Q: What does DFT-r2SCAN give for InAl3N4 [Pm, No. 6] ((010)-plane biaxial strain: +1%)?
A: The average volume per atom is 11.7 Å^3/atom.

Task: estimate the MACE-MPA-0 (machine-learned potential) result for BaPb2 [P-3m1, No. 164].
Answer: lowest zone-center optical phonon frequency (negative if imaginary) 75.87 cm-1

Q: What does DFT-r2SCAN give for Sc6YBiO12 [R-3, No. 148]?
A: The hole effective mass mh* harmonically averaged over directions is 2.009 m₀.

Task: estimate the rev-vdW-DF2 result for tetragonal germanium phosphide.
Answer: D_calc 4.757 g/cm3, average nearest-neighbor distance 2.403 angstrom, unit-cell edge length a 3.560 angstrom, unit cell dimension c 5.707 angstrom and minimum Ge–neighbor distance d_min 2.403 angstrom
In the lab, it shows a density of 4.9 g/cm³ (tetragonal high-pressure phase (distorted NaCl), quenched, X-ray density) and a = 3.544, c = 5.581 Å (powder, X-ray diffraction).

Q: What does DFT-HSE06 give for rhombohedral aluminum carbide?
A: The theoretical bandgap energy is 2.18 eV.
Experiment gives it a band gap of 2.3 eV (single crystal, optical absorption).

Q: What does DFT-HSE06 give for Pb3Zr2TiO9 [P3m1, No. 156]?
A: The theoretical min. direct gap is 4.025 eV.

Q: What does DFT-HSE06 give for BaPdPbSi2 [I4mm]?
A: The lowest zone-center optical phonon frequency (negative if imaginary) is 62.82 cm-1.

Task: estimate the DFT-r2SCAN result for KY2FeO6 [R-3, No. 148].
Answer: C44 34.21 GPa, maximum local spin moment 2.433 μ_B, Poisson's ratio (Hill) 0.252, speed of sound (longitudinal, polycrystalline) 5.397 km/s, transverse acoustic velocity vT in polycrystalline form 3.106 km/s and Debye temperature derived from elastic moduli 427.2 K

Task: estimate the SCAN0 result for ScInS2 [R-3m, No. 166].
Answer: theoretical bandgap energy 1.72 eV

Task: estimate the HISS result for SnPAsO6 [P312].
Answer: Debye temperature derived from elastic moduli 548.6 K

Q: What does r2SCAN+rVV10 give for VZnBr4 [C2/m, No. 12] (remark: not the ground state)?
A: The hole effective mass mh* harmonically averaged over directions is 2.180 m₀ and the maximum local spin moment is 2.672 μ_B.

Task: estimate the DFT-HSE06 result for YAuIn5 [P4/mmm, No. 123].
Answer: DOS near EF (about ±0.2 eV) 0.343 states/eV per atom

Q: What does LAK give for ScIn2Al [I-4m2, No. 119]?
A: The DOS near EF (about ±0.2 eV) is 0.517 states/eV per atom and the mean Fermi speed is 7.185 10⁵ m/s.

Q: What does rVV10 give for 2H-tin disulfide [P-3m1, No. 164] (shear strain of +2.25% between the [0001] and [11-20] directions) (remark: without LO-TO splitting)?
A: The highest optical phonon frequency at Γ is 313 cm-1.
Experiment gives unstrained SnS2 (P-3m1) a highest zone-centre phonon of 339 cm⁻¹ (single crystal, room-temperature far-infrared reflectivity).

Task: estimate the DFT-r2SCAN result for BaIrSiO6 [P312, No. 149].
Answer: DOS near EF (about ±0.2 eV) 0.197 states/eV per atom, spin polarization near the Fermi level 64.07 % and maximum local spin moment 1.266 μ_B

Q: What does PET-OMat-S (machine-learned potential) give for Sn2Si2Ge [R3m] (-2.4% uniaxial strain along [0001]) (remark: without LO-TO splitting)?
A: The highest optical phonon frequency at Γ is 383 cm-1.

Q: What does DFT-HSE06 give for Nb4Mo3Pt [Pmmm, No. 47] ((001)-plane biaxial strain: +3%)?
A: The DOS near EF (about ±0.2 eV) is 0.498 states/eV per atom, the energy relative to the unstrained structure is 31.36 meV/atom and the avg. in-plane stress (+ = tension) is 9.707 GPa.

Task: estimate the HISS+SOC result for NbPt3S8 [P-3m1] (remark: doubtful: the cells may be in different spin or electronic states, so their differences needn't come from the stated change).
Answer: DOS near EF (about ±0.4 eV) 0.217 states/eV per atom

Task: estimate the WC result for CaZnGa6 [P4/mmm, No. 123].
Answer: DOS near EF (about ±0.2 eV) 0.331 states/eV per atom

Task: estimate the DFT-PBEsol result for L12 MnNi3 [Pm-3m, No. 221] (+2% uniaxial deformation along [110], cell otherwise fixed).
Answer: lowest zone-center optical phonon frequency (negative if imaginary) 211.1 cm-1

Q: What does DFT-r2SCAN give for AlBNP [P3m1] (-2% uniaxial strain along [1-100])?
A: The energy relative to the unstrained structure is 5.492 meV/atom and the tension-positive uniaxial stress is -7.541 GPa.

Q: What does RS-DDH give for KSrRhH6 [F-43m] (+3% biaxial strain in the (110) plane, other dimensions held)?
A: The theoretical bandgap energy is 5.42 eV.

Task: estimate the DFT-r2SCAN result for CdSnSTe [Cm, No. 8].
Answer: mean bond length at the Sn site for 4-fold coordination 2.868 angstrom

Q: What does optB88-vdW give for Ca2TeI2 [R-3m, No. 166]?
A: The compression modulus is 19 GPa.

Task: estimate the DFT-r2SCAN result for MgHgGe2As4 [I-4, No. 82] (uniaxial strain ε = -2.4% along [001]).
Answer: energy relative to the unstrained structure 2.032 meV/atom and tension-positive uniaxial stress -1.050 GPa

Task: estimate the PET-MAD-S 1.6+D3(BJ) (machine-learned potential) result for SrTiO3 [P21/m] (+1.5% uniaxial strain along [001]).
Answer: average volume per atom 16.3 Å^3/atom
In experiments on unstrained SrTiO3 (Pm-3m), the volume is 11.85 Å³/atom (diffraction).

Q: What does PET-OMAD-S (machine-learned potential) give for HgZnS2 [Pmn21]?
A: The lowest zone-center optical phonon frequency (negative if imaginary) is 26.16 cm-1, the Tr(κL)/3 at 300 K is 1.934 W m⁻¹ K⁻¹ and the direction-averaged lattice contribution to the thermal conductivity at 300 K with every element isotopically pure is 1.963 W m⁻¹ K⁻¹.

Task: estimate the DFT-r2SCAN result for SnGeSi [P3m1].
Answer: DOS near EF (about ±0.2 eV) 0.022 states/eV per atom

Q: What does DFT-r2SCAN give for Zr2NiAs4 [P-4m2] (remark: without LO-TO splitting)?
A: The highest optical phonon frequency at Γ is 301 cm-1.

Task: estimate the DFT-r2SCAN result for Lu2TeSeH2 [P-6m2, No. 187] (superlattice period 2 + 2).
Answer: average volume per atom 16.9 Å^3/atom

Task: estimate the mBJ result for BeCd3Te4 [I-42m, No. 121].
Answer: theoretical bandgap energy 2.10 eV

Task: estimate the DFT-r2SCAN result for KLiBe2P2 [P-3m1, No. 164].
Answer: D_calc 2.034 g/cm3, average nearest-neighbor distance 2.430 angstrom, unit-cell edge length a 3.682 angstrom, unit cell dimension c 8.764 angstrom and average P-site bond length (3 nearest neighbors) 2.127 angstrom